Simulation summary

C$_{10}$H$_2$I$_2$O$_2$S$_2$ (space group P2$_1$/c) (at 3 GPa) was studied in CHGNet 0.3.0+D3(BJ) (machine-learned potential) (remark: without LO-TO splitting), where its top zone-centre optical mode equals 3204 cm^-1.
NiY$_2$Zn (space group P4/mmm) was studied in WC (remark: without LO-TO splitting), where its top zone-centre optical mode equals 181 cm^-1.
cubic barium zirconate (-1% biaxial strain in the (110) plane) was studied in DFT (r2SCAN) (remark: without LO-TO splitting), where its top zone-centre optical mode equals 526 cm^-1. Measurements on unstrained BaZrO3 (cubic perovskite, Pm-3m) find a highest zone-centre phonon of 516 cm⁻¹ (single crystal, infrared reflectivity with Kramers-Kronig analysis).
Within rev-vdW-DF2, HgF (space group I4/mmm) (at 1 GPa) (remark: without LO-TO splitting) is found to have a top zone-centre optical mode of 329 cm^-1.
ordered In$_{0.5}$Al$_{0.5}$As (space group P3m1) (-3% biaxial strain in the (11-20) plane) was studied in DFT-PBEsol (remark: without LO-TO splitting), where its top zone-centre optical mode equals 361 cm^-1.
Within hybrid DFT (HSE06), Pd2CuSn (space group P4/mmm) (at 6 GPa) (remark: without LO-TO splitting) is found to have a top zone-centre optical mode of 217 cm^-1.
Within hybrid DFT (HSE06), YRu2Cd3 (space group P6/mmm) (remark: without LO-TO splitting) is found to have a top zone-centre optical mode of 264 cm^-1.
BaCuMnS$_3$ (space group P2$_1$/m) was studied in SevenNet-0 (machine-learned potential) (remark: without LO-TO splitting), where its top zone-centre optical mode equals 272 cm^-1.
Within rev-vdW-DF2, Ba$_4$Se$_3$ (space group R$\bar{3}$m) (remark: without LO-TO splitting) is found to have a top zone-centre optical mode of 139 cm^-1.
Within PET-OMat-S (machine-learned potential), STe$_6$Zn$_7$ (space group I$\bar{4}$m2) (remark: without LO-TO splitting) is found to have a top zone-centre optical mode of 255 cm^-1.
Within PBEsol+D3(BJ)-ATM, CaFO (space group C2/m) (remark: without LO-TO splitting) is found to have a top zone-centre optical mode of 907 cm^-1.
Ni$_6$SiTi (space group P4/mmm) was studied in hybrid DFT (HSE06) (remark: without LO-TO splitting), where its top zone-centre optical mode equals 316 cm^-1.